PET-MAD-S 1.6 (machine-learned potential) gives Ti₄Zr₃VGe₄ [I-42m, No. 121] a volume per atom of 18 Å^3/atom.

MACE-MPA-0 (machine-learned potential) gives Ga3AlP2As2 [P3m1] a volume per atom of 22 Å^3/atom.

DFT (PBEsol) predicts that MnTiF₆ (manganese hexafluorotitanate) [R-3, No. 148] has a volume per atom of 15 Å^3/atom.

DFT (PBEsol) gives CaAl₂B₂O₇ [R32, No. 155] (at 2 GPa) a volume per atom of 13 Å^3/atom.

hybrid DFT (HSE06) gives Na₂ScO₆I [R-3, No. 148] a volume per atom of 12 Å^3/atom.

PET-OMat-S (machine-learned potential) predicts that ordered In₀.₈Ga₀.₂N [Imm2, No. 44] has a volume per atom of 15 Å^3/atom.

rev-vdW-DF2 predicts that ordered PdSeI₀.₅Br₁.₅ [Pm, No. 6] has a volume per atom of 26 Å^3/atom.

DFT (r2SCAN) predicts that ZrTiMnPd [P4mm, No. 99] has a volume per atom of 16 Å^3/atom.

hybrid DFT (HSE06) predicts that ordered PbGe₀.₂Sn₀.₈ [I-4m2, No. 119] (at 4 GPa) has a volume per atom of 34 Å^3/atom.

Experimentally, unstrained CuAlO2 (R-3m) has a volume of 10.04 Å³/atom (diffraction). DFT (PBEsol) predicts that delafossite CuAlO2 [R-3m] (+1.6% uniaxial strain along [11-20]) has a volume per atom of 10 Å^3/atom.

hybrid DFT (HSE06) gives ordered PbSi₀.₂₅Ge₀.₇₅ [Pmm2, No. 25] a volume per atom of 30 Å^3/atom.

DFT (LDA) gives MgBe3Se4 [P-43m] a volume per atom of 19 Å^3/atom.

HSE12 gives LaScIr [P4/nmm, No. 129] a volume per atom of 24 Å^3/atom.

DFT (LDA) gives La₂ScGe₂ [Immm, No. 71] a volume per atom of 25 Å^3/atom.

PET-OMat-S (machine-learned potential) predicts that ordered BaSrTiTe₃.₅Se₀.₅ [P1, No. 1] has a volume per atom of 37 Å^3/atom.

GFN1-xTB (tight binding) predicts that Ag₉Pt [P4/mmm, No. 123] has a volume per atom of 19 Å^3/atom.